Simulation summary

1. B1 Hf3 N2 [Immm, No. 71]: GGA-PBEsol incompressibility 249 GPa
2. oxovanadium(V) phosphate (VPO5) [P4/nmm, No. 129], initial structure: P4/n: DSH computed band gap 4.30 eV
3. C2N2S3 [Pnma], at 6 GPa: evGW0@r²SCAN computed lowest direct band-gap energy E_dir 4.521 eV
4. Bi1 Ga1 O6 Se1 [P312, No. 149], in the BiGaTeO6 lattice: PET-OMAD-S+D3(BJ) (machine-learned potential) incompressibility 99 GPa
5. Mg2 Sc1 Zr2 [I4/mmm, No. 139]: SevenNet-0 (machine-learned potential) (remark: doubtful: it relaxed to a cell whose proportions differ from the given one's by over 8%) elastic stiffness constant C44 19.53 GPa, Hill-averaged Poisson ratio 0.424, polycrystalline longitudinal elastic wave velocity vl 4.526 km/s, polycrystalline transverse sound velocity 1.645 km/s, Debye temperature derived from elastic moduli 195.3 K
6. Al3 Fe1 Mn2 [P4/mmm, No. 123]: PBEsol+SOC N(E) within ~0.4 eV of EF 0.875 states/eV per atom, max. atomic spin moment ms 2.065 Bohr magnetons, maximum on-site orbital magnetic moment (absolute value) 0.045 Bohr magnetons
7. Mo1 Ta2 Ti1 [Fm-3m, No. 225]: PET-OMat-S (machine-learned potential) heat of formation -0.04 eV per atom
8. C6H3Cl2NO2 [P2_1/m, No. 11]: rVV10 volume per atom 12.4 A^3/atom; vs lab value: volume 13.26 Å³/atom (293 K, diffraction)
9. Ba1 Ge1 Li2 O4 [I-42m, No. 121]: LDA volume per atom 12.6 A^3/atom
10. Pb5 Se6 Zn1 [C2/m, No. 12], +1% strain applied along the [001] axis: r²SCAN volume per atom 28.3 A^3/atom
11. Co1 I1 Mg1 P1 [Pmm2, No. 25]: LDA N(E) within ~0.2 eV of EF 0.788 states/eV per atom, mean Fermi speed 2.260 10⁵ m/s, spin polarization near the Fermi level -49.75 %, max. atomic spin moment ms 1.587 Bohr magnetons
12. Au1 Bi2 K5 [R-3m, No. 166]: GGA-PBEsol G_VRH 5.30 GPa, VRH-averaged elastic modulus E 14.29 GPa, elastic stiffness constant C11 29.09 GPa, elastic stiffness constant C12 13.77 GPa, elastic stiffness constant C13 3.97 GPa
13. Co3 Ti4 [R-3, No. 148]: r²SCAN N(E) within ~0.4 eV of EF 0.801 states/eV per atom, spin polarization near the Fermi level 35.89 %, max. atomic spin moment ms 1.326 Bohr magnetons
14. Ge2 Lu1 Os2 [I4/mmm, No. 139]: r²SCAN (remark: without LO-TO splitting) maximum zone-center phonon frequency (no LO-TO splitting) 292 cm^-1
15. C6H9N3S2 [P21]: rVV10 ρ 1.348 g/cc, average nearest-neighbour interatomic distance 1.186 Å, unit-cell parameter a 6.057 Å, unit-cell edge length c 10.29 Å, conventional unit-cell parameter β 92.37 deg, S-site bond distance averaged over the first neighbor shell 1.689 Å
16. As1 Br2 Ca3 Cl1 [P4/mmm, No. 123]: HSE electron effective mass 0.41 mₑ
17. Mo16AgAu [C2/m]: SOGGA N(E) within ~0.4 eV of EF 0.868 states/eV per atom
18. silicon(IV) oxide (SiO2) [I4_1/amd, No. 141]: RPA@r²SCAN heat of formation -2.87 eV per atom; vs lab value: SiO2 (α): formation enthalpy -910.86 kJ/mol (298 K)
19. post-aragonite calcium carbonate [Pmmn, No. 59]: rSCAN volume per atom 10.4 A^3/atom; vs lab value: CaCO3 (R-3c): volume 12.27 Å³/atom (diffraction)
20. Mo2 O8 Ta1 [C2/m, No. 12]: r²SCAN (remark: doubtful: it includes the strain energy of another functional's geometry) heat of formation -2.39 eV per atom
21. Ba1 Se3 Y2 [P-3m1, No. 164], ordered P3m1 structure with 33% unlike-atom pairs: r²SCAN volume per atom 27.2 A^3/atom
22. lanthanum(III) oxide (La2O3) [Pnma, No. 62], biaxially strained by -1% in the (100) plane: r²SCAN hole conductivity effective mass (directional harmonic mean) 2.213 mₑ, strain energy per atom 2.218 meV per atom, average in-plane stress (σxx + σyy)/2 (tensile > 0) -2.102 GPa
23. C5 Cr1 Mo3 W1 [Amm2, No. 38]: r²SCAN unit-cell parameter a 2.795 Å, b 2.883 Å, unit-cell edge length c 24.83 Å, ρ 9.689 g/cc, average nearest-neighbour interatomic distance 2.157 Å
24. C2 Fe1 P2 Ru3 Sc2 [Cm, No. 8], biaxially strained by -1.6% in the (100) plane: r²SCAN N(E) within ~0.2 eV of EF 0.386 states/eV per atom, strain energy per atom 5.857 meV per atom, average in-plane stress (σxx + σyy)/2 (tensile > 0) -4.250 GPa
25. As3 Li1 O8 [C2/m, No. 12], +3% biaxial strain in (001), no Poisson relaxation: GGA-PBEsol average in-plane stress (σxx + σyy)/2 (tensile > 0) 6.518 GPa
26. Cr2 Ge1 N1 [P6_3/mmc, No. 194], in the Ti2GeN lattice: PBEsol+DMFT max. long-lived d moment (PM state) 2.760 Bohr magnetons, maximum instantaneous local moment of a d shell 3.179 Bohr magnetons
27. 1T-TiSe2 [P-3m1]: vdW-DF3-opt1 N(E) within ~0.2 eV of EF 0.311 states/eV per atom, mean Fermi speed 3.459 10⁵ m/s
28. Al1 Hf2 N1 [R3m, No. 160]: PET-OMAD-S (machine-learned potential) heat of formation -1.14 eV per atom
29. In1 Ni2 [Cmcm, No. 63]: MS2 computed band gap 0.00 eV
30. Hf2V3Co [R-3m]: GGA-PBEsol heat of formation -0.20 eV per atom
31. ordered Hf0.75Ti0.25Te2 [C2/m, No. 12]: SCAN+rVV10 N(E) within ~0.4 eV of EF 0.315 states/eV per atom
32. ordered Hg0.5Zn0.5Se [P6_3mc, No. 186]: r²SCAN lowest optical phonon frequency at Γ (imaginary shown as negative) 20.65 cm^-1